Task: estimate the mBEEF result for Be4ZnS5 (space group I-4m2).
Answer: conduction-band effective mass 0.45 mₑ

Q: What does DFT (LDA) give for Li3Pd7 (space group C2/m, #12)?
A: The DOS near E_F (about ±0.2 eV) is 0.783 states/eV per atom.

Q: What does DFT-PBEsol give for NiS3Y (space group Pnma, #62) ((001)-plane biaxial strain: -3%, cell clamped out of plane)?
A: The mean nearest-neighbour distance is 2.337 angstrom, the minimum first-shell coordination distance d_min of Ni is 2.249 angstrom and the maximum distance from Ni to its first-shell neighbors is 2.298 angstrom.

Q: What does DFT-PBEsol give for Pd2Si (space group P-62m)?
A: The atomic volume is 14 Å³/atom.
When it is measured, the volume is 13.94 Å³/atom (diffraction).

Q: What does PET-OMAD-S (machine-learned potential) give for Cd2SnSe3S (space group Cc)?
A: The formation energy is -0.4 eV per atom.

Task: estimate the SevenNet-0 (machine-learned potential) result for Mo3V (space group Fm-3m, #225).
Answer: atomic volume 15 Å³/atom

Task: estimate the evGW@r2SCAN result for GeTe2 (space group P41212, #92).
Answer: computed VBM–CBM gap 1.3 eV
In the lab, GeTe2 (phase not stated) shows an optical gap of 0.7 eV (film, crystallised by annealing at 200 C, 100 nm thick, Tauc plot).

Task: estimate the TASK result for Mo2Nb2TaW6 (space group Cm, #8).
Answer: computed VBM–CBM gap 0.0 eV

Q: What does DFT (r2SCAN) give for Ga2VZn (space group I-4m2, #119) ([001] axis strained uniaxially by -1.2%)?
A: The cell length a is 3.650 angstrom, the c-axis lattice parameter is 8.494 angstrom, the density is 7.505 g/cm3, the mean nearest-neighbour distance is 2.581 angstrom, the minimum first-shell coordination distance d_min of Zn is 2.581 angstrom and the maximum distance from Zn to its first-shell neighbors is 2.800 angstrom.

Q: What does hybrid DFT (HSE06) give for Ca3F2Sn (space group Cmcm, #63) (at p = 0.5 GPa)?
A: The cell length a is 8.994 angstrom, the lattice constant b is 11.61 angstrom, the c-axis lattice parameter is 5.268 angstrom, the density is 3.344 g/cm3, the mean nearest-neighbour distance is 2.460 angstrom and the minimum first-shell coordination distance d_min of Sn is 3.330 angstrom.

Q: What does PET-MAD-S 1.6 (machine-learned potential) give for Nb5Si3 (space group P63/mcm, #193)?
A: The atomic volume is 16 Å³/atom.
In the lab, Nb5Si3 (I4/mcm) shows a volume of 16.03 Å³/atom (diffraction).

Q: What does r2SCAN+D3(BJ) give for Se4TeZr (space group C2/m, #12)?
A: The hole conductivity effective mass (directional harmonic mean) is 0.177 mₑ.

Task: estimate the DFT-PBEsol result for Pd6Pt (space group C2/m, #12).
Answer: bulk modulus B 217 GPa

Q: What does GFN1-xTB (tight binding) give for HfPd8 (space group I4/mmm, #139) ([001] axis strained uniaxially by +1%)?
A: The energy difference ΔE with respect to the unstrained lattice is 0.383 meV per atom and the stress along the uniaxial loading direction (positive for tension) is 0.736 GPa.

Q: What does hybrid DFT (HSE06) give for LaAlS3 (space group R-3c) (-3% uniaxial strain along [1-100]) (remark: doubtful: the cells may differ in a second way, such as a distortion that only some of them made, so their differences needn't come from the stated change)?
A: The computed VBM–CBM gap is 2.2 eV.

Task: estimate the rSCAN result for BiMoN3 (space group Ama2).
Answer: hole conductivity effective mass (directional harmonic mean) 0.456 mₑ

Q: What does rVV10 give for BrClFH3Pb (space group Pnma, #62) (at p = 1 GPa)?
A: The conduction-band effective mass is 1.02 mₑ.

Q: What does PBEsol+DMFT give for Mn2Ga5 (space group P4/mbm) (+2.4% biaxial strain in the (110) plane)?
A: The maximum long-time d-shell magnetic moment in the paramagnetic phase is 2.192 μB and the highest instantaneous on-site magnetic moment of the d electrons is 2.767 μB.

Task: estimate the DFT (r2SCAN) result for NaAgS (space group Cmme).
Answer: hole conductivity effective mass (directional harmonic mean) 0.812 mₑ

Task: estimate the rev-vdW-DF2 result for S2Se4V2W (space group P3m1, #156) (applied [11-20]–[1-100] shear of +3%).
Answer: computed VBM–CBM gap 0.0 eV

Task: estimate the MS2 result for ThCr2Si2-type As2BaRh2 ([001] axis strained uniaxially by -1%).
Answer: computed VBM–CBM gap 0.0 eV

Task: estimate the PET-MAD-S 1.6 (machine-learned potential) result for BeS4Zn3 (space group P-43m, #215).
Answer: atomic volume 18 Å³/atom

Q: What does DFT (r2SCAN) give for ErSnZn (space group P63/mmc, #194)?
A: The DOS near E_F (about ±0.2 eV) is 1.583 states/eV per atom, the spin polarization P close to the Fermi level is -72.50 % and the maximum site-projected spin moment is 2.807 μB.

Task: estimate the DFT (r2SCAN) result for Nb2PdSe6 (space group C2/m, #12) ((100)-plane biaxial strain: -1.5%, cell clamped out of plane).
Answer: DOS near E_F (about ±0.2 eV) 0.164 states/eV per atom